Computed values

Compound	Symmetry	observed	Method	Cell volume per atom [Å³/atom]
ZnAuPt2	P4/mmm, no. 123	-	PET-MAD-S 1.6 (machine-learned potential)	15.4
Mn	Im-3m	Mn (I-43m): volume = 12.21 Å³/atom (298 K, diffraction)	DFT (LDA)	10.1